DFT results

rhombohedral Mn$_4$Cu (R-3m), (10-11) face, 6.4 Å thick film; DFT-PBE (remark: doubtful: it includes the strain energy of another functional's geometry); surface energy per unit area: 3.1 J/m^2
orthorhombic Th$_3$Rh$_3$Al$_2$Ga (Amm2); DFT-r2SCAN; calculated density: 10.19 g/cm^3; ⟨d$_{NN}$⟩: 2.786 angstrom; lattice parameter along the a axis: 4.143 angstrom; b-axis length: 12.38 angstrom; unit-cell edge length c: 7.172 angstrom; average nearest-neighbor distance around Al (CN = 6): 2.754 angstrom
Cd3Hg3S2Se4 (P3m1), neutral S vacancy (next to 4 Cd), 36-atom cell; DFT-r2SCAN; average outward displacement of the defect's nearest neighbors: -0.338 angstrom; maximum host-atom displacement: 0.840 angstrom
orthorhombic Pb$_3$ZrTi$_2$O$_9$ (Pmm2), neutral vacant Pb site (site 1 of 2), 30 atoms per supercell, pure elements as reference; LAK (remark: doubtful: it includes the strain energy of another functional's geometry); E$_{form}$: 5.0 eV
TiSnGe4Si2O16 (Pmm2, orthorhombic); DFT-HSE06; calculated band gap: 3.5 eV
CaNiPI (R3m); DFT-PBE; net spin moment: 0.1 μB per atom
monoclinic ordered AlAs$_{0.75}$Sb$_{0.25}$ (Cm), neutral H interstitial, +1.2% biaxial strain in the (10-10) plane of the ordered structure, 32-atom supercell, referenced to the pure elements; DFT-PBEsol (remark: doubtful); E$_{form}$: 1.3 eV
orthorhombic TaNbO$_5$ (Pmn2$_1$), (1 0 0) face, 9.6 Å thick film; DFT-PBE; ⟨d$_{NN}$⟩: 1.880 angstrom; slab thickness between the outermost nuclei: 8.683 angstrom; shortest interatomic distance d$_{min}$: 1.787 angstrom
SnSi2Ge3 (I-4m2), (100) surface, 4.0 Å film, hydrogen-capped; DFT-PBE; VBM depth below vacuum: 4.6 eV
trigonal In$_2$AlAsSb$_2$ (P3m1), neutral vacant In site (next to 1 As and 3 Sb), +2% biaxial strain in the (0001) plane of the ordered structure, 24-atom supercell, referenced to the pure elements; PET-OMat-S (machine-learned potential); E$_{form}$: 2.3 eV
trigonal LaYO$_3$ (P-3m1); DFT (LDA); E$_f$: -3.8 eV atom⁻¹
hexagonal Cs$_2$Cd$_2$Cl$_3$Br$_3$ (P-6m2); DFT-PBE; E$_f$: -1.4 eV atom⁻¹
delta-TiH$_2$, (1 1 1) face, 17.9 Å thick film; DFT-PBE; surface energy per unit area: 1.3 J/m^2
trigonal ordered Mg$_{0.5}$Zn$_{0.5}$O (P3m1), Li replacing Zn (site 2 of 2), sublattice concentration 1/8; DFT-PBEsol; lattice parameter along the a axis: 3.250 angstrom; unit-cell edge length c: 10.28 angstrom; doped-site bond distance d$_{avg}$, averaged over the 4 nearest neighbours: 1.987 angstrom; relative change in mean atomic volume: -0.924 %
orthorhombic ZrPtSi$_2$ (Pmn2$_1$), (1 1 0) face, 10.0 Å thick film; DFT-PBE; WF: 4.6 eV
wurtzite BP (P63mc), (10-10) surface, 11.0 Å film; DFT-HSE06; calculated E$_g$ (direct): 2.374 eV [experiment: BP (F-43m): smallest direct gap = 4.25 eV (film, photo- and electroreflectance)]
MgW (Cmmm), (100) surface, 6.7 Å film; DFT-PBE; ⟨d$_{NN}$⟩: 2.683 angstrom; slab thickness between the outermost nuclei: 5.527 angstrom; shortest interatomic distance d$_{min}$: 2.576 angstrom
orthorhombic TaSi$_2$ (Fddd), (0 0 1) face, 10.8 Å thick film; DFT-PBE; WF: 4.3 eV [experiment: TaSi2 (P6222): work function = 4.71 eV (298 K)]
orthorhombic Cs$_2$SnGeBrCl$_5$ (Pmmm); PET-OMat-S (machine-learned potential); G$_H$: 11.01 GPa; Young's modulus (Voigt–Reuss–Hill average): 28.61 GPa; highest zone-center phonon frequency of the computed cell: 220.3 1/cm
B2 NiMn (Pm-3m), (110) surface, 4.1 Å film; DFT-r2SCAN; WF: 4.3 eV
η-AuSn$_4$ (Ccce), (0 0 1) face, 6.6 Å thick film; r2SCAN+rVV10 (remark: doubtful: it includes the strain energy of another functional's geometry); surface energy per unit area: 0.6 J/m^2
monoclinic Au$_6$Ag (C2/m), (0 0 1) face, 6.4 Å thick film; PBE+D3; WF: 5.1 eV
trigonal Te (P3$_1$21); DFT-PBE; calculated band gap: 0.2 eV [experiment: band gap = 0.33 eV (hexagonal)]
ThO2 (Fm-3m), N substituting for O, 1 in 16; DFT-r2SCAN; lattice parameter along the a axis: 5.611 angstrom; doped-site bond distance d$_{avg}$, averaged over the 4 nearest neighbours: 2.435 angstrom; relative change in mean atomic volume: 0.478 %